First-principles data

SnSe2 [R-3m] by LDA => calculated bandgap energy 0.00 eV; vs measured: SnSe2 (P-3m1): band gap 1.31 eV (indirect absorption edge at 5-300 K)
cubic antiperovskite Ca₃SnO, under uniaxial strain of -0.75% in the [111] direction by WC (remark: doubtful) => calculated bandgap energy 0.00 eV
cubic CsPbI₃ by PBEsol+D3 => calculated bandgap energy 1.04 eV
Sn₄Cd₄SeSTe₆ [P1̄] by HSE => calculated bandgap energy 0.00 eV
copper zinc silicide Cu₂ZnSi₂ [C2/m], -2% (001) biaxial strain by HSEsol => calculated bandgap energy 0.00 eV
GeC [P3m1], constrained to the SiC lattice by MS-PBEl => calculated bandgap energy 2.08 eV
Bi₄As₂Se₃ [P3̄m1] by r²SCANh => calculated bandgap energy 0.93 eV
Cu2NiSn [P4/mmm] by r²SCAN => calculated bandgap energy 0.00 eV
beryllium zinc sulfide Be₂Zn₅S₇ [R3m], +3% (0001) biaxial strain by PBEsol+D4 => calculated bandgap energy 2.54 eV
cadmium lead sulfide Cd₂PbS₃ [I4/mmm], constrained to the Cd₂HgS₃ lattice by vdW-DF-C09 => calculated bandgap energy 0.00 eV
CdAsP [C2] by r²SCAN => calculated bandgap energy 0.84 eV
WSeS [C2/m], ordered C2/m structure with 65% unlike-atom pairs by BEEF-vdW => calculated bandgap energy 1.10 eV; vs measured: WSeS (P3m1): optical gap 1.84 eV (film, 1 layer, photoluminescence band centre)
zirconium tantalum oxide ZrTa₃O₆ [R3̄] by evGW0@r²SCAN => calculated bandgap energy 2.23 eV
magnesium zinc oxide MgZnO₂ [R3m] by r²SCAN+D4 => calculated bandgap energy 1.99 eV; vs measured: Mg0.5Zn0.5O (alloy): band gap 4.5 eV (film, metastable solid solution)
titanium nickel germanide TiNiGe [P6̄m2] by HSE => calculated bandgap energy 0.00 eV
Fe₁₄AlSn intermetallic [Cmmm] by HSE12 => calculated bandgap energy 0.00 eV
Pb2FeNbO6 [Fm-3m] by PBEsol+DMFT (remark: not the ground state) => calculated bandgap energy 2.56 eV; vs measured: PbFe0.5Nb0.5O3 (perovskite, Cm): band gap 2.55 eV (powder, UV-Vis spectroscopy)
GaAl₃B₂N₆ [P3m1], under 10 GPa by GGA-PBEsol => calculated bandgap energy 3.65 eV
NiAg8In5 [Amm2], at 20 GPa by OFR2 => calculated bandgap energy 0.00 eV
SiSn [I4̄], -0.8% (001) biaxial strain by BEEF-vdW => calculated bandgap energy 0.43 eV
Ge₃Si₃N₈ [C2], constrained to the Sn₃Si₃N₈ lattice by GLLB-SC => calculated bandgap energy 2.64 eV
Co₂Pd₂Cu intermetallic [I4mm] by optPBE-vdW => calculated bandgap energy 0.00 eV
Pb₄Sn₃S₆Se [Cm], under uniaxial strain of +2% in the [010] direction by HSE => calculated bandgap energy 0.47 eV
lutetium silver sulfide LuAgS₂ [I4₁md], under 3 GPa by DD-r²SCANH => calculated bandgap energy 2.22 eV